Calculated properties

Q: What does HSE06+D3 give for C22H24S2 in P-1 (external pressure of 3 GPa)?
A: The atomic volume is 8 A^3/atom.
As measured, C22H24S2 (P-1) at ambient pressure has a volume of 9.79 Å³/atom (300 K, diffraction).

Task: estimate the AM05 result for Al2Ni3Co in Pmmm (ferromagnetic alignment).
Answer: largest local magnetic moment (spin contribution) 1.469 Bohr magnetons

Task: estimate the r2SCAN result for In4AlP2Sb3 in C2.
Answer: conduction-band effective mass 0.05 m0

Q: What does PET-OMat-S (machine-learned potential) give for PbBa2S3 in P-3m1 (17% unlike-species pairs, P-3m1 ordering)?
A: The total energy with respect to the P-3m1 configuration with 33% unlike-atom pairs is 0.562 meV per atom.